Calculated properties

Q: What does SevenNet-l3i5 (machine-learned potential) give for Co6 Ti1 W1 [P-6m2, #187]?
A: The bulk modulus is 231 GPa.

Task: estimate the PET-OMAD-S (machine-learned potential) result for Ba2 Cl1 Cu1 O2 [R-3m, #166].
Answer: bulk modulus 44 GPa

Q: What does DFT-PBEsol give for c-BP (-0.75% axial strain in the [111] direction)?
A: The bulk modulus is 173 GPa.
Measurements on unstrained BP (zincblende, F-43m) find a bulk modulus of 170 GPa.

Q: What does DFT-PBEsol give for Nb1 P1 [I4_1md, #109]?
A: The bulk modulus is 203 GPa.
Experiment gives Nb1 P1 (I41md) a bulk modulus of 207 GPa (synchrotron XRD in a diamond anvil cell).

Q: What does DFT-r2SCAN give for Zr4Al2CN [P-3m1]?
A: The bulk modulus is 139 GPa.

Task: estimate the DFT-PBEsol result for As1 B1 Ga1 Sb1 [R3m, #160] (+2.4% equibiaxial strain in (0001)).
Answer: bulk modulus 69 GPa

Task: estimate the optB88-vdW result for wurtzite ZnTe [P63mc].
Answer: bulk modulus 47 GPa
As measured, ZnTe (F-43m) has a bulk modulus of 51 GPa.

Task: estimate the DFT-PBEsol result for LiScAl6 [Fm-3m].
Answer: bulk modulus 80 GPa

Q: What does PET-OMAD-S (machine-learned potential) give for Hf1 S1 Si1 [P4/nmm, #129]?
A: The bulk modulus is 136 GPa.

Q: What does MACE-MPA-0 (machine-learned potential) give for V2 W1 [Fd-3m, #227]?
A: The bulk modulus is 219 GPa.

Q: What does PET-OMAD-S (machine-learned potential) give for TlBiSe2 [R-3m]?
A: The bulk modulus is 39 GPa.
Experimentally, it has a bulk modulus of 35.1 GPa (powder, equation of state under pressure).

Task: estimate the DFT-PBEsol result for Ta [Im-3m] (at 4 GPa).
Answer: bulk modulus 224 GPa
In experiments on Ta (Im-3m) at ambient pressure, the bulk modulus is 190 GPa (adiabatic).

Task: estimate the PET-OMAD-S (machine-learned potential) result for TiWC [I-4m2].
Answer: bulk modulus 208 GPa

Task: estimate the PET-OMAD-S (machine-learned potential) result for Lu1 O8 P2 Sc1 [I-4m2, #119].
Answer: bulk modulus 155 GPa

Task: estimate the DFT-PBEsol result for ordered In0.75Ga0.25N [P-4m2, #115].
Answer: bulk modulus 145 GPa

Task: estimate the DFT-PBEsol result for B1 In1 N2 [I-42d, #122].
Answer: bulk modulus 229 GPa